Computed values

When 1T-MnSe2 is calculated with HSEsol, the calculated band gap is 0.00 eV. When ZrSeHBr (R3m) is calculated with DD-r2SCANH, the calculated band gap is 2.82 eV. When Ti2CoAl2 (I4mm) is calculated with HSE, the calculated band gap is 0.00 eV. Experimentally, YGe (Cmcm) has a band gap of 0 eV (metallic, no gap). We ran rMS-RPBEl on CrB-type YGe and found that its calculated band gap is 0.00 eV. We ran r²SCAN on RuIrNi4Al2C (P4mm) (1:1 superlattice) and found that its calculated band gap is 0.00 eV. When HfGeN2O (I4mm) is calculated with r²SCAN, the calculated band gap is 0.44 eV. We ran HISS on Ta2Zn3Pt3 (Pmc21) (2 + 2 superlattice) and found that its calculated band gap is 0.00 eV. We ran GGA-PBEsol on CsRbC2N2 (Pc) (2:2 superlattice) and found that its calculated band gap is 4.45 eV. When HfTiS4 (P-3m1) (1:1 superlattice) is calculated with M06-SX, the calculated band gap is 1.38 eV. Measurements on PdTe2 (P-3m1) find a band gap of 0 eV (a metal, no gap). We ran HSEsol on PdTe2 (P-3m1) and found that its calculated band gap is 0.00 eV. Experiment gives NbS2 (P63/mmc) a band gap of 0 eV (2H, a metal, no gap). When 2H-NbS2 is calculated with HISS, the calculated band gap is 0.00 eV. We ran PBEsol+DMFT on MnCdSe2 (P-3m1) (1:1 superlattice) and found that its calculated band gap is 1.36 eV. We ran DFT-LDA on Li2PbPH (Cmcm) and found that its calculated band gap is 0.00 eV. When HfZrCS (P-6m2) is calculated with HSE, the calculated band gap is 0.00 eV. When a 2D form of NiTe is calculated with HSE06+D3(BJ), the calculated band gap is 0.00 eV. When BeHgSiGeAs4 (I-4) (1 + 1 superlattice) is calculated with HSE, the calculated band gap is 1.11 eV. We ran HSE12s on AgAuIn4 (P-6m2) (1 + 1 superlattice) and found that its calculated band gap is 0.00 eV. When InAlNSb (P-4m2) is calculated with r2SCAN+rVV10, the calculated band gap is 0.00 eV. We ran mBEEF on Ir2SiGeP2 (Pm) (1:1 superlattice) (remark: doubtful: the cell isn't fully relaxed) and found that its calculated band gap is 0.05 eV. When Li4SiGeTe6 (Pmm2) (1:1 superlattice) is calculated with TPSS (remark: doubtful: the gap is so narrow that the bands may be crossed or inverted), the calculated band gap is 0.14 eV. When Ba2Pt2InSnGe4 (P4mm) (1:1 superlattice) is calculated with HISS, the calculated band gap is 0.00 eV. We ran B3LYP on BaC2 (C2/m) and found that its calculated band gap is 3.92 eV. We ran mTASK on Pb3NBi (P63/mmc) and found that its calculated band gap is 0.00 eV. We ran vdW-DF2 on MnCuCo4Sn2 (P4/mmm) (2:2 superlattice) and found that its calculated band gap is 0.00 eV.